Computed values

* In4SbAsP2 [I-42m]: r2SCAN meta-GGA electronic permittivity by r2SCAN 12.08
* Au8Ge5P11 [#1]: r2SCAN meta-GGA volume 19.5 Å³/atom
* NH4Tl3Ge4Cl12 [#1]: r2SCAN+rVV10 bulk modulus 15 GPa
* In2Pb2SrO8 [#11]: r2SCAN meta-GGA formation energy -1.61 eV/atom
* (110)-oriented RhGa13In2O24 surface [#1]: r2SCAN meta-GGA surface energy 0.70 J/m2
* PbNi6Co [#129]: r2SCAN meta-GGA density 9.74 g/cm³, energy above competing phases 63 meV/atom, cohesive energy 4.38 eV/atom, states at Fermi level 1.07 per eV per atom
* SnMgCa [#62]: r2SCAN meta-GGA volume 26.9 Å³/atom [observed: volume = 26.68 Å³/atom (diffraction)]
* (100)-oriented CdNd2Te4 surface [#227]: r2SCAN meta-GGA (remark: may be polar) surface energy 0.44 J/m2
* Zr4Ge3 [#220]: r2SCAN meta-GGA magnetic moment 0.00 μB/atom
* Ba2GaRhSe5 [P-1]: r2SCAN meta-GGA bulk modulus 34 GPa
* PtSc2As [#63]: r2SCAN meta-GGA formation energy -1.34 eV/atom
* Ga5Ag2Fe16Te4 [#123]: r2SCAN meta-GGA volume 15.8 Å³/atom
* Zr3AlSi2Se3 [#59]: r2SCAN meta-GGA formation energy -1.15 eV/atom
* YOF [#14]: r2SCAN meta-GGA formation energy -4.20 eV/atom [observed: YOF (R-3m): formation enthalpy = -4.266 eV/atom (powder, 298 K, oxide melt drop solution calorimetry)]
* Ti6BiS13F [#146]: HSE06+D3 volume 20.8 Å³/atom
* Zr14Na6N21 [#147]: r2SCAN meta-GGA magnetic moment 0.00 μB/atom
* SnAl2MgP4 [#7]: r2SCAN meta-GGA shear modulus 38 GPa, Young's modulus 98 GPa
* SnPt2O6 [#162]: r2SCAN+rVV10 density 9.28 g/cm³, energy above competing phases 118 meV/atom, cohesive energy 4.63 eV/atom
* In12GeSi12Se35 [#8]: r2SCAN+rVV10 shear modulus 18 GPa, Young's modulus 45 GPa
* Ti4Ge4Sb3Te [#129]: r2SCAN+rVV10 shear modulus 64 GPa, Young's modulus 149 GPa
* Ga2Ni3Ge [#19], C interstitial defect (C_i): r2SCAN meta-GGA binding energy of one added C atom -3.23 eV, volume that one added C atom takes up 15.8 Å³, change of the cell's net moment with one C atom added 0.00 μB
* MoW2PbCs2O12 [#5]: r2SCAN meta-GGA shear modulus 47 GPa, Young's modulus 118 GPa
* Rb6SbTe5O11F7 [P-1]: r2SCAN+rVV10 hole self-trapping energy 1.36 eV, depth of the self-trapped hole's level 2.85 eV
* ZnHf6N3 [P21/m], (100) surface: r2SCAN meta-GGA surface energy 1.76 J/m2
* K3MoO5 [R-3m]: HSE06 hybrid DFT calculated band gap 2.63 eV
* Ir3HfLa4O14 [#166]: r2SCAN meta-GGA density 8.63 g/cm³, energy above competing phases 36 meV/atom, cohesive energy 6.38 eV/atom, states at Fermi level 0.16 per eV per atom
* MgCr2Pt8Cu [P4/mmm]: r2SCAN meta-GGA shear modulus 88 GPa, Young's modulus 231 GPa
* TlZn2RhSe4 [R-3m]: r2SCAN meta-GGA bulk modulus 64 GPa
* TaTlF8 [#2]: r2SCAN+rVV10 shear modulus 6 GPa, Young's modulus 17 GPa
* (110)-oriented RuAcGe3 surface [#223]: r2SCAN meta-GGA (remark: perhaps lowered by a distortion) surface energy 0.94 J/m2
* L12 Pt3Ni [#221]: r2SCAN meta-GGA shear modulus 95 GPa, Young's modulus 254 GPa
* Sn2HfO6 [#136]: DD-r2SCANH with spin-orbit coupling excess of the least direct gap over the band gap by DD-r2SCANH 0.00 eV